DFT results

crystal	space group	case	functional	remark	result	experiment
HfNb2MoAs4	Pmm2	-	r2SCAN	-	computed band gap E_g 0.00 eV	-
AgAlSe2O8	C2/m	-	PBEsol	-	V/N 13.1 Å^3/atom	-
YAu3O6	C2/m	-	PBEsol	-	V/N 13.9 Å^3/atom	-
Zn2GeO4 (zinc germanate)	R-3	-1% axial strain in the [0001] direction	PBEsol	-	energy relative to the unstrained structure 0.678 meV/atom; uniaxial stress (tension positive) -1.628 GPa	-
ordered AlP0.5Sb0.5	I-42d	under uniaxial strain of -2.4% in the [100] direction, other dimensions fixed	PBEsol	-	hole effective mass m_h* harmonically averaged over directions 0.285 mₑ; energy relative to the unstrained structure 4.627 meV/atom; uniaxial stress (tension positive) -2.486 GPa	-
ordered PbCd2Se1.5Te1.5	Cm	pressure: 3 GPa	r²SCAN-L	-	effective mass of electrons 0.49 mₑ	-
GeSi5	P3m1	-	HSEsol	-	computed band gap E_g 0.82 eV	-
C16H22Br6F2N2Pb	P-1	-	r²SCAN+D3(BJ)	-	V/N 12.4 Å^3/atom	-
YInCu2Te4	P2/m	-	HSE06	-	computed band gap E_g 0.57 eV	-
Sc3AsS3	Cm	-	MACE-MPA-0 (machine-learned potential)	-	wavenumber of the lowest-lying optical phonon at the Brillouin zone centre (negative if imaginary) 68.81 1/cm	-
InGa6P3As4	R3m	-	PET-OMAD-S+D3(BJ) (machine-learned potential)	-	V/N 21.7 Å^3/atom	-
ordered ScTe0.75Se0.25	Pm-3m	ordering with Imma symmetry, 50% of pairs unlike	PET-MAD-S 1.6 (machine-learned potential)	-	heat of formation -1.39 eV/atom	-
MgTaRh2	Fm-3m	-	MACE-MPA-0 (machine-learned potential)	-	heat of formation -0.58 eV/atom	-
Ag4Au5Zn	P2/m	+1% axial strain in the [100] direction	r2SCAN	-	near-Fermi-level density of states (DOS, window half-width ≈ 0.2 eV) 0.262 states/eV per atom	-
Sc2C (discandium carbide)	P-3m1	ε_biax = -0.75% in the (0001) plane	WC	-	computed band gap E_g 0.00 eV	-
CrTi2HfC2N2	Cm	ordering with Cm symmetry, 29% of pairs unlike	PET-OMat-S (machine-learned potential)	-	heat of formation -1.04 eV/atom	-
cinnabar-type HgSe	P3221	-	r²SCAN+rVV10	-	median photon energy hν for optical transitions 3.695 eV	-
KH2PO3Te	Cm	-	PBEsol	-	effective mass of electrons 0.60 mₑ	-
Nb2MnIn	P4/mmm	-	MACE-MPA-0 (machine-learned potential)	-	heat of formation -0.01 eV/atom	-
MgCoFe2B	P4/mmm	-	r2SCAN	doubtful: the cell is unstable against strain in DFT	elastic modulus C11 151.6 GPa; elastic modulus C12 152.3 GPa; elastic modulus C13 68.19 GPa; elastic modulus C33 263.6 GPa; elastic modulus C44 41.64 GPa	-
Sc6Zn4CdSi	Cmmm	-	PBEsol	-	Θ_D (elastic) 367.9 K	-
RhAgNiAl5	P3m1	pressure: 6 GPa	HSE06	-	near-Fermi-level density of states (DOS, window half-width ≈ 0.2 eV) 0.167 states/eV per atom	-
Sr2CdO3	I4/mmm	-	PBEsol	-	heat of formation -2.23 eV/atom	-
Mg3TeSe2	Immm	ε_biax = +2% in the (010) plane	PBEsol	-	V/N 22.7 Å^3/atom	-
InAl3As2P2	Pm	on the lattice of GaAl3As2P2	PBEsol	doubtful	hole effective mass m_h* harmonically averaged over directions 0.270 mₑ	-
Zr4Co5Ag3Sn4	P-43m	-	HSE06	-	computed band gap E_g 0.00 eV	-
InBr (indium(I) bromide)	Cmcm	ε_biax = -3% in the (010) plane	HSEsol	-	computed band gap E_g 0.72 eV	InBr (Cmcm): band gap 2.13 eV (an indirect exciton gap, at 2 K, by wavelength-modulated absorption, on a single crystal)
CoAg	R-3m	under biaxial strain of +1.6% in the (0001) plane, other dimensions fixed	LDA	-	net spin moment 0.82 μB/atom	-
PbAl2HfO6	Amm2	-	SevenNet-l3i5 (machine-learned potential)	-	bulk modulus 140 GPa	-
Cd3N2 (cadmium nitride)	P-3m1	-	r2SCAN	-	V/N 15.3 Å^3/atom	-
CsNa2As	Fm-3m	-	r2SCAN	-	V/N 28.7 Å^3/atom	-
TiTcPtAl	F-43m	-	PET-OMat-S (machine-learned potential)	-	longitudinal sound velocity v_l (polycrystalline) 5.689 km/s; speed of sound (shear waves, polycrystal) 3.159 km/s; Θ_D (elastic) 428.3 K	-